Computed values

We ran PET-OMAD-S (machine-learned potential) on niobium monocarbide (NbC) [P-6m2] and found that its shear modulus (Hill average) is 111.7 GPa, its Young's modulus (Hill average) is 293.3 GPa, its elastic constant C11 is 427.1 GPa, its elastic constant C12 is 149.2 GPa, its elastic constant C13 is 156.0 GPa and its elastic constant C33 is 602.9 GPa. In experiments on NbC (Fm-3m), the shear modulus is 167 GPa (average shear modulus) and the Young's modulus is 580 GPa. We ran LAK on cadmium telluride (CdTe) ((001)-plane biaxial strain: -1%) and found that its energy relative to the unstrained cell is 1.054 meV/atom and its mean in-plane stress, positive in tension is -0.432 GPa. When Ti2Cd [I4/mmm] is calculated with PBE+SOC, the density of states within about 0.2 eV of the Fermi level is 0.631 states/eV per atom and the mean Fermi velocity is 2.843 10⁵ m/s. When rocksalt calcium telluride [Fm-3m] ((001)-plane biaxial strain: -1%) is calculated with GGA-PBEsol, the density is 4.549 g/cm³, the mean distance to the nearest neighbour is 3.114 Å, the shortest distance from Te to its first shell of neighbours is 3.114 Å, the longest distance from Te to its first shell of neighbours is 3.155 Å and the strain normal to the (001) plane is 0.294 %. As measured, unstrained CaTe (B1, Fm-3m) has a density of 4.33 g/cm³. When gamma titanium aluminide (under an applied pressure of 4 GPa) is calculated with GGA-PBEsol, the volume is 15 Å³/atom. When B<sub>4</sub>Sb<sub>3</sub>P [P-43m] is calculated with HSE06@PBE, the computed band gap is 1.3 eV. We ran GGA-PBEsol on SrZn<sub>2</sub>N<sub>2</sub> [P-3m1] and found that its computed smallest direct gap is 0.569 eV. Measurements on SrZn2N2 (P-3m1) find a band gap of 1.6 eV (powder). When LaGeSi [P6<sub>3</sub>/mmc] is calculated with GGA-PBEsol, the bulk modulus is 75 GPa.